DFT results

r2SCAN meta-GGA run on Na7Li5O6 [C2, No. 5] finished: volume = 11.6 Å³ per atom
r2SCAN meta-GGA run on Cr5O8 [P-1] finished: volume = 9.7 Å³ per atom
r2SCAN+U run on MnMo2O4 [Cmcm] finished: volume = 11.4 Å³ per atom
r2SCAN meta-GGA run on YAuGa [P63/mmc] finished: volume = 20.8 Å³ per atom
r2SCAN+U run on MnAsO4 [C2/c, No. 15] finished: volume = 11.2 Å³ per atom [experiment: MnAsO4 (P21/c): volume 11.89 Å³/atom (293 K, diffraction)]
r2SCAN+rVV10 run on Cs5CrP2H2 [P42/m, No. 84] finished: volume = 35.6 Å³ per atom
r2SCAN+U run on Na2FeAuF6 [I4/mmm, No. 139] finished: volume = 16.3 Å³ per atom
DFT (PBE) run on RbRhSb [P4/nmm, No. 129] finished: volume = 35.2 Å³ per atom
r2SCANh run on NbNSe [P213, No. 198] finished: volume = 15.2 Å³ per atom
r2SCAN+rVV10 run on VOF [Pna21] finished: volume = 10.6 Å³ per atom
r2SCAN meta-GGA run on MgVSiO4 [Imma, No. 74] finished: volume = 9.7 Å³ per atom
r2SCAN meta-GGA run on NiMo2S4 [P-1, No. 2] finished: volume = 15.9 Å³ per atom